SevenNet-0 (machine-learned potential) run on monoclinic CoNiGeSi (No. 11) finished: volume = 12.6 Å³/atom
PBE run on rhombohedral GeSiCSn (No. 160) finished: volume = 19.1 Å³/atom
WC run on hexagonal tungsten disilicide (No. 191) finished: volume = 13.9 Å³/atom; vs experiment: WSi2 (I4/mmm): volume 13.48 Å³/atom (diffraction)
PBE+D3(BJ) run on GaNbTe4 (P2/m) finished: volume = 26.8 Å³/atom
TPSS run on cubic lead titanium oxide finished: volume = 12.2 Å³/atom; vs experiment: PbTiO3 (P4mm): volume 12.63 Å³/atom (diffraction)
MACE-MPA-0 (machine-learned potential) run on monoclinic Al2Si2O7 (No. 15) finished: volume = 10.9 Å³/atom
LDA+U run on černýite (CCdTS) finished: volume = 20.2 Å³/atom
PET-OMat-S (machine-learned potential) run on Hf2TaNbC4 (C2/m), -0.5% biaxial strain in the (001) plane finished: volume = 11.8 Å³/atom
PBEsol run on tetragonal Ba2ScNbO6 (No. 123), [110] axis strained uniaxially by +2% finished: volume = 13.9 Å³/atom
PBE run on rutile germanium oxide (No. 136) finished: volume = 9.9 Å³/atom; vs experiment: volume 9.21 Å³/atom (diffraction)
PET-OMat-S+D3(BJ) (machine-learned potential) run on monoclinic H3GaO3 (No. 14) finished: volume = 7.9 Å³/atom
r2SCAN run on orthorhombic Mg3SeTe2 (No. 44), +0.75% (010) biaxial strain finished: volume = 31.3 Å³/atom